Computed values

| Formula | Space group | Case | Theory | Remark | Result | experiment |
|---|---|---|---|---|---|---|
| TaReSi | P-62m | (10-10) surface, 17.8 Å film | hybrid DFT (HSE06) | - | computed band gap 0.00 eV | bulk TaReSi (Ima2): band gap 0 eV (a metal, no gap) |
| alpha′-aluminium hydride | - | Ge_Al center (site 1 of 2), 1/18 substitution | DFT (LDA) | doubtful: it includes the strain energy of another functional's geometry | substitution energy 2.56 eV | - |